orthorhombic ordered Si₀.₅Ge₀.₃₇₅Sn₀.₁₂₅ (space group No. 35) was studied in DFT-r2SCAN, where its calculated smallest direct gap equals 0.299 eV.
rhombohedral CoGaF₆ (space group No. 148) (+1.5% axial strain in the [0001] direction) was studied in DFT-HSE06, where its largest spin moment on one atom equals 3.343 μB.
monoclinic TlKO (space group No. 12) was studied in GW (G₀W₀@HSE06), where its calculated band gap equals 2.42 eV.
Within PET-MAD-S 1.6 (machine-learned potential), orthorhombic AuCa₂N (space group No. 63) is found to have a volume of 19.8 Å³/atom. Measurements on it find a volume of 19.89 Å³/atom (diffraction).